Simulation summary

[DFT (PBEsol)] Li2CaMgBrCl5 (P1): ε_∞ (isotropic average) = 3.103, orientationally averaged refractive index in the long-wavelength limit = 1.761
[r²SCAN+D3(BJ)-ATM] MgGe2O5 (Cmcm, #63): ε_∞ (isotropic average) = 3.507, orientationally averaged refractive index in the long-wavelength limit = 1.873
[HLE16] Hf2SrBa2O7 (I4/mmm, #139): ε_∞ (isotropic average) = 3.906, orientationally averaged refractive index in the long-wavelength limit = 1.976, refractive index difference n_e − n_o = 0.016
[DFT (r2SCAN)] RbPbI3 (Pnma): ε_∞ (isotropic average) = 4.398, orientationally averaged refractive index in the long-wavelength limit = 2.097 [measured: RbPbI3 (Pnma): electronic permittivity = 4.82 (film, refractive index from interference)]
[r²SCAN+D3(BJ)] ordered InSi0.5Ge0.5S3 (Cm, #8): ε_∞ (isotropic average) = 6.616, orientationally averaged refractive index in the long-wavelength limit = 2.572
[DFT (PBEsol)] Na2Li2SSe (P4mm): ε_∞ (isotropic average) = 4.279, orientationally averaged refractive index in the long-wavelength limit = 2.069, refractive index difference n_e − n_o = -0.028
[DFT (r2SCAN)] RbTaO3 (Pm-3m): ε_∞ (isotropic average) = 5.153, orientationally averaged refractive index in the long-wavelength limit = 2.270, refractive index difference n_e − n_o = 0.000
[r²SCAN+D4] Cu2SrO2 (I41/amd, #141), ε_[110] = -0.8%, uniaxial (remark: doubtful: the differences between the cells may be largely numerical noise or rounding): ε_∞ (isotropic average) = 5.609
[DFT (r2SCAN)] LaOH (F-43m, #216): ε_∞ (isotropic average) = 4.487, orientationally averaged refractive index in the long-wavelength limit = 2.118, refractive index difference n_e − n_o = 0.000
[DFT (PBEsol)] TaSc2AsO8 (Cmmm, #65) (remark: doubtful): ε_∞ (isotropic average) = 5.247, orientationally averaged refractive index in the long-wavelength limit = 2.291
[DFT (LDA)] SbInO3 (R3c, #161): ε_∞ (isotropic average) = 4.960, orientationally averaged refractive index in the long-wavelength limit = 2.227, refractive index difference n_e − n_o = -0.102
[DFT (PBEsol)] TiAsPO6F2 (P3m1, #156): ε_∞ (isotropic average) = 3.459, orientationally averaged refractive index in the long-wavelength limit = 1.860, refractive index difference n_e − n_o = -0.314